Q: What does HSE06 give for ScYSrTe₄ [P2/m, no. 10] (+0.8% (001) biaxial strain) (remark: without LO-TO splitting)?
A: The top zone-centre optical mode is 227 1/cm.

Q: What does HSE06 give for LiZr₅ [P4/mmm, no. 123] (remark: without LO-TO splitting)?
A: The top zone-centre optical mode is 354 1/cm.

Q: What does GGA-PBEsol give for CuGePAs [R3m] (remark: without LO-TO splitting)?
A: The top zone-centre optical mode is 358 1/cm.

Task: estimate the HSE06+D3 result for monoclinic NO2 [P21/c] (at 2 GPa) (remark: without LO-TO splitting).
Answer: top zone-centre optical mode 1941 1/cm
In experiments on NO2 (Im-3) at ambient pressure, the highest zone-centre phonon is 1724 cm⁻¹ (Raman).